First-principles data

A sheet of GaSe was studied in PBEsol+D3, where its calculated bandgap equals 2.2 eV.

Within DFT (PBEsol), Fe9CoPt2 in P2/m is found to have a net magnetic moment μ of 2.2 Bohr magnetons per atom.

Within DFT (PBEsol), TaWMo2 in Cmm2 is found to have a ρ_calc of 14.50 g/cm3, an average nearest-neighbor distance of 2.708 Å, a length of lattice vector a of 3.167 Å, a unit-cell parameter b of 4.507 Å, a lattice parameter c of 8.933 Å and an average distance from the W site to its 14 nearest neighbors of 2.932 Å.

ordered Si0.1Ge0.9 in Imm2 was studied in RPBE, where its calculated direct band gap equals 0.451 eV.

WTiO4 in Cmmm ((010) biaxial strain, ε = +1%) was studied in r2SCAN meta-GGA, where its density of states N(E) averaged over approximately E_F ± 0.2 eV equals 0.619 states/eV per atom and its average of the two in-plane principal stresses (tension taken as positive) equals 6.146 GPa.

Bi2S2Te in I41md was studied in HSE06@PBE, where its calculated direct band gap equals 1.841 eV.

InGaO3 in P63/mmc was studied in DFT (PBE), where its ρ_calc equals 6.429 g/cm3, its average nearest-neighbor distance equals 2.017 Å, its length of lattice vector a equals 3.369 Å, its lattice parameter c equals 12.22 Å and its average distance from the In site to its 6 nearest neighbors equals 2.218 Å. In experiments on it, a = 3.31, c = 12.039 Å (diffraction).

cubic BaTiO3 in Pm-3m (uniaxial strain ∥ [110]: +1%) was studied in DFT (PBEsol), where its strain energy per atom equals 1.029 meV/atom and its uniaxial stress (tension positive) equals 2.874 GPa.

Within DFT (PBE), a sheet of ordered As2Se1.5S1.5 (uniaxially strained by +2% along a shortest lattice vector, transverse dimensions unchanged) is found to have a strain energy per atom of -0.003 meV/atom and an in-plane uniaxial stress (+ tensile, − compressive) of 0.117 N/m.

ordered Mg0.5Cd0.25Zn0.25Te in P3m1 (P3m1 atomic arrangement with 10% mixed pairs) was studied in SevenNet-0 (machine-learned potential), where its formation energy equals -0.7 eV/atom.

Zn3Ga in Immm ((001) biaxial strain, ε = +2%) was studied in DFT (PBE), where its length of lattice vector a equals 2.662 Å, its unit-cell parameter b equals 5.084 Å, its lattice parameter c equals 9.897 Å, its ρ_calc equals 6.592 g/cm3, its average nearest-neighbor distance equals 2.662 Å and its shortest Ga nearest-neighbour distance equals 2.662 Å.

Within r²SCAN+rVV10, YInB2N4 in Cm is found to have a lowest zone-center optical phonon frequency (negative if imaginary) of 69.23 cm^-1.